Computed values

[rev-vdW-DF2] Ba-In compound Ba5In [P4/mmm], +2.4% biaxial strain in the (100) plane, other dimensions held: density of states within about 0.2 eV of the Fermi energy = 1.479 states/eV per atom
[r²SCAN+D3(BJ)] irarsite (IrAsS) [P213] (remark: without LO-TO splitting): highest optical phonon frequency at Γ = 400 cm^-1
[r²SCAN] Sc4InN5 (scandium indium nitride) [I4/m]: average electron effective mass = 0.53 m₀
[ωB97X] Cd3Mg3S2Se4 [P-3m1]: theoretical bandgap = 5.76 eV
[HSE06+D3(BJ)] ZrHfSe2Te2 [P-3m1], -0.5% biaxial strain in the (0001) plane: V/N = 25.5 Å3/atom
[PET-OMat-S (machine-learned potential)] hcp iridium [P63/mmc], +1.2% biaxial strain in the (11-20) plane: lowest zone-center optical phonon frequency (negative if imaginary) = 100.3 cm^-1
[r²SCAN+SOC] Nb-Ti-Mo compound Nb4Ti3Mo2 [P-3m1]: V/N = 17.0 Å3/atom
[PET-OMat-S (machine-learned potential)] NaGeP [R3m]: C44 = 14.59 GPa, Poisson's ratio (Hill) = 0.232, longitudinal sound velocity vl (polycrystalline) = 4.735 km/s, polycrystalline transverse sound velocity = 2.796 km/s, elastic-constant Debye temperature TD = 328.0 K
[r²SCAN+rVV10] W2Ta2S7Se [P3m1] (remark: without LO-TO splitting): highest optical phonon frequency at Γ = 395 cm^-1
[GGA-PBEsol] AgGa2Ge (silver gallium germanide) [P4/mmm], on the lattice of MgGa2Ge (remark: doubtful): avg. Fermi velocity vF = 11.21 10⁵ m/s
[SevenNet-0 (machine-learned potential)] CaPtCuGe2 [I-4m2]: V/N = 18.5 Å3/atom
[MACE-MPA-0+D3(BJ) (machine-learned potential)] alpha-boron, -2.4% biaxial strain in the (0001) plane: V/N = 6.7 Å3/atom [experiment: unstrained B (R-3m): volume 7.32 Å³/atom (diffraction)]
[r²SCAN+D3(BJ)] indium disilicate [C2/m], +1% uniaxial strain along [001]: V/N = 11.9 Å3/atom [experiment: unstrained In2Si2O7 (C2/m): volume 11.89 Å³/atom (300 K, diffraction)]
[PET-OMat-S (machine-learned potential)] RuRhPt4Al6 [I4/mmm] (remark: without LO-TO splitting): highest optical phonon frequency at Γ = 355 cm^-1
[PBE0] Lu2Al2GaN5 (lutetium aluminum gallium nitride) [R-3m]: theoretical minimum direct energy gap = 3.897 eV
[PET-OMat-S (machine-learned potential)] Cr-Co-Al compound CrCo2Al [Fm-3m], +2% biaxial strain in the (001) plane (remark: without LO-TO splitting): highest optical phonon frequency at Γ = 349 cm^-1
[r²SCAN+rVV10+SOC] Hg2Cd3SSe4 [R3m]: V/N = 27.8 Å3/atom
[GGA-PBEsol] rutile-type ZrO2 [P42/mnm], +2% biaxial strain in the (001) plane (remark: without LO-TO splitting): highest optical phonon frequency at Γ = 735 cm^-1 [experiment: unstrained ZrO2 (monoclinic, P21/c): highest zone-centre phonon 757 cm⁻¹ (highest Raman-active mode, Raman spectroscopy)]
[GGA-PBEsol] RbLiTe (rubidium lithium telluride) [P4/nmm]: K0 = 20 GPa
[PET-OMAD-S (machine-learned potential)] ScAuGe (scandium gold germanide) [F-43m], +1.6% uniaxial strain along [111]: V/N = 20.0 Å3/atom [experiment: unstrained ScAuGe (P63mc): volume 18.34 Å³/atom (diffraction)]
[HSE] TiTaGe2As2 [P4mm]: theoretical bandgap = 0.00 eV
[rVV10] Al2Cd2S2Se3 [P-3m1]: C13 = 20.53 GPa, C33 = 58.44 GPa, C44 = 12.66 GPa, Poisson's ratio (Hill) = 0.299
[r²SCAN] In2Al2NP3 [Pmm2], +3% uniaxial strain along [010]: strain energy Es = 7.259 meV atom⁻¹, uniaxial stress (+ tensile, − compressive) = 3.820 GPa
[GGA-PBEsol] ScMgAlO4 [R3m] (remark: without LO-TO splitting): highest optical phonon frequency at Γ = 715 cm^-1 [experiment: ScMgAlO4 (alloy, R-3m): highest zone-centre phonon 840 cm⁻¹ (polarised Raman scattering)]